Calculated properties

SCAN gives PbGeSi [P-3m1] (-1.2% biaxial strain in the (0001) plane) a D(E) averaged from about 0.2 eV below to about 0.2 eV above EF of 0.444 states/eV per atom.
r2SCAN+SOC gives Pd8Sn2Bi [C2/m, no. 12] a D(E) averaged from about 0.4 eV below to about 0.4 eV above EF of 0.431 states/eV per atom.
r2SCANh predicts that Sc2TlInSe4 [P2/m, no. 10] has a computed smallest valence-to-conduction band gap at the same k-point of 1.109 eV.
PET-MAD-S 1.6+D3(BJ) (machine-learned potential) predicts that Bi6Se4S2Te3 [P-1, no. 2] has an E_f of -0.37 eV atom⁻¹.
MACE-MPA-0 (machine-learned potential) predicts that VRuIrSi3 [Pmm2, no. 25] has a B0 of 177 GPa.
AM05 predicts that CuAuNiSn2 [P3m1, no. 156] (lattice fixed to that of CuAuAgSn2) has a D(E) averaged from about 0.2 eV below to about 0.2 eV above EF of 0.402 states/eV per atom.
PET-OMat-S (machine-learned potential) predicts that Nb4C3P [R-3m] has a lowest zone-centre optic mode frequency (negative when imaginary) of 88.77 1/cm.
DFT (PBEsol) gives LuVNO [P4/mmm, no. 123] a net spin moment of 0.00 μ_B/atom.
HSE06 hybrid DFT gives Ti3Sn2N5 [C2/m, no. 12] (-3% equibiaxial strain in (010)) a computed band gap of 0.00 eV.
HSE06 hybrid DFT gives Cu2HgSiSeS2Te [Cm, no. 8] (+2% [001] uniaxial strain) a computed smallest valence-to-conduction band gap at the same k-point of 1.292 eV, an E_strain of 1.718 meV per atom and a uniaxial stress (+ tensile, − compressive) of 1.239 GPa.
Stillinger-Weber (force field) gives CdZn3SSe3 [Cm] a VRH shear modulus G of 32.59 GPa, a Hill-averaged Young's modulus of 84.50 GPa, a Hill-averaged Poisson ratio of 0.296, a vL (polycrystal) of 4.672 km/s, a polycrystalline transverse sound velocity of 2.514 km/s and a Debye temperature ΘD from the average sound velocity of 292.8 K.
r2SCAN+D3(BJ)-ATM gives Nb2WVS8 [Pmm2] (remark: doubtful) a net spin moment of 0.20 μ_B/atom.
HISS gives H4MnP3NS6 [R3, no. 146] a maximum spin magnetic moment on a single atom of 4.589 Bohr magnetons.
OFR2 gives FeTi2Ga2 [P4/mbm, no. 127] (-3% equibiaxial strain in (001)) a D(E) averaged from about 0.2 eV below to about 0.2 eV above EF of 0.576 states/eV per atom, a DOS spin polarization near EF of 1.48 % and a maximum spin magnetic moment on a single atom of 1.780 Bohr magnetons.
PET-MAD-S 1.6 (machine-learned potential) gives Ag3TlGa2Se6 [I-4, no. 82] a lowest zone-centre optic mode frequency (negative when imaginary) of 25.95 1/cm.
r2SCAN+rVV10 gives Fe3Au8 [C2/m, no. 12] (spin-polarized, FM) a DOS spin polarization near EF of -50.40 % and a maximum spin magnetic moment on a single atom of 3.411 Bohr magnetons.
r2SCAN meta-GGA predicts that Ti6CoAg [I4/mmm, no. 139] has an E_f of 0.01 eV atom⁻¹.
DFT (PBEsol) predicts that Zr2IrGa3 [R-3m, no. 166] has a D(E) averaged from about 0.2 eV below to about 0.2 eV above EF of 0.604 states/eV per atom.
As measured, WS2 (P63/mmc) has a band gap of 1.35 eV (indirect). HSE06+D3(BJ) gives WS2 [R-3m, no. 166] a computed band gap of 0.00 eV.
DFT (PBEsol) gives MgZnC [P4222, no. 93] a me* of 0.10 mₑ.
MACE-MPA-0 (machine-learned potential) gives TiMnCoGa [F-43m, no. 216] (-0.8% equibiaxial strain in (001)) an E_strain of 0.981 meV per atom and a ⟨σ∥⟩ (tension positive) of -1.533 GPa.
When C4H6O4 (P21/c) is measured, the volume is 8.58 Å³/atom (120 K, diffraction). vdW-DF2 predicts that C4H6O4 [P21/c, no. 14] has a volume per atom of 9.5 Å³/atom.
When Sn3O4 (P21/c) is measured, the band gap is 2.46 eV (powder, nanostructure, UV-vis diffuse reflectance). N12-SX predicts that Sn3O4 [P21/c, no. 14] has a computed band gap of 2.63 eV.
r2SCAN meta-GGA predicts that BaVO3 [P-3m1, no. 164] has a volume per atom of 12.6 Å³/atom.
PET-MAD-S 1.6 (machine-learned potential) predicts that Hf2Nb2C3 [C2/m, no. 12] has a B0 of 194 GPa.
vdW-DF2 predicts that Pd5AuGe3 [P63/mcm, no. 193] (at 2.5 gigapascals) has a volume per atom of 17.6 Å³/atom.
DFT-LDA predicts that Sr4AuCu3 [Pmm2, no. 25] (lattice fixed to that of Ca4AuCu3) has a D(E) averaged from about 0.2 eV below to about 0.2 eV above EF of 0.543 states/eV per atom.
Experiment gives Pd2Al3 (P-3m1) a = 4.216, c = 5.166 Å (hexagonal, X-ray diffraction) and a density of 6.132 g/cm³ (X-ray). r2SCAN meta-GGA predicts that δ-Pd2Al3 [P-3m1, no. 164] has a lattice parameter a of 4.218 Å, a length of lattice vector c of 5.158 Å, a ρ of 6.138 g/cm³, a mean nearest-neighbour distance of 2.530 Å, a smallest first-neighbour distance of aluminum of 2.521 Å and a longest Al–X distance (X = first-shell neighbor) of 3.045 Å.
HSE06 hybrid DFT predicts that VRuPd2 [P4/mmm] (remark: doubtful: it includes the strain energy of another functional's geometry) has an E_f of -0.16 eV atom⁻¹.
DFT (PBEsol) predicts that NaBrF6 [R-3m, no. 166] (remark: doubtful) has a me* of 2.74 mₑ.
BEEF-vdW predicts that PdCu6Al7 [P2/m, no. 10] has a D(E) averaged from about 0.4 eV below to about 0.4 eV above EF of 0.248 states/eV per atom.
DFT (PBEsol) predicts that MoIr2Co [Cmcm, no. 63] has an E_f of -0.27 eV atom⁻¹.